Calculated properties

- YRu4P2 (P42/mnm), (001) surface, 3.7 Å film: GGA-PBEsol theoretical Eg 0.00 eV
- CdZn2Li3Rb3S6 (F222): r²SCAN theoretical Eg 2.90 eV
- ordered Sn0.5Ge0.5 (Pmma), (001) facet, H-passivated thin film, t = 12.3 Å: GGA-PBEsol theoretical Eg 0.00 eV
- Al2CaSe4 (I422): GW (G₀W₀@r²SCAN) theoretical Eg 4.31 eV
- AlZn3 (P4/mmm), (110) facet, 9.8 Å slab: r²SCAN+D3(BJ) theoretical Eg 0.00 eV
- WFr2OCl5 (I4mm), (100) facet, 10.7 Å slab: r²SCAN theoretical Eg 0.00 eV
- SrCaPtAu (F-43m), (110) surface, 5.1 Å film: LDA theoretical Eg 0.00 eV
- Au3Pd8 (C2/m): HSE theoretical Eg 0.00 eV
- K2MnI5 (I4mm): TM theoretical Eg 0.50 eV
- Na2RbCs3As2 (P3m1): HSEsol theoretical Eg 0.68 eV
- Ag5Cu4 (P31m), (10-10) surface, 8.3 Å film: LDA theoretical Eg 0.00 eV
- Zn2SrRb2S4 (C2/m): GW (G₀W₀@HSE06) theoretical Eg 4.02 eV
- SnGeSb4Te8 (Pm), two-dimensional crystal, 1L: HSEsol theoretical Eg 0.40 eV
- Ag3Mg4Ge (R-3m): HSE theoretical Eg 0.00 eV
- Ga2InBaGe (C2), (100) facet, 7.2 Å slab: HSE theoretical Eg 0.00 eV
- AlNi2Nb (P4/mmm), (110) facet, 17.6 Å slab: r²SCAN theoretical Eg 0.00 eV; vs measured: bulk AlNi2Nb (Heusler, Fm-3m): band gap = 0 eV (a metal, no gap)
- BeCd3Te4 (I-42m), (100) surface, 15.7 Å film: HSEsol theoretical Eg 1.37 eV
- InCuPd2 (I4/mmm), (100) facet, 10.1 Å slab: r²SCAN theoretical Eg 0.00 eV
- TiBaO3 (C2/c), (110) facet, 15.1 Å slab: r²SCAN+D3(BJ)-ATM theoretical Eg 3.93 eV; vs measured: bulk TiBaO3 (P4mm): band gap = 3.2 eV
- Bi2SnAu2 (P2_1/m), (010) facet, 4.3 Å slab: r²SCAN theoretical Eg 0.00 eV
- Ba3SrAu4Sn2 (C2): SCAN+rVV10 theoretical Eg 0.00 eV
- CuO2Br, (11-20) surface slab, ~9 Å thick, indexed on the ordered crystal's axes, outermost Cu replaced by Co: HSE theoretical Eg 0.00 eV
- CoTi2, (001) surface slab, ~10 Å thick ({100} of the parent cubic lattice), outermost Ti replaced by V: HSE12s theoretical Eg 0.00 eV
- Al3CuNi2Y3, (10-10) surface slab, thickness t ≈ 12 Å (ordered-cell indices): r²SCAN theoretical Eg 0.00 eV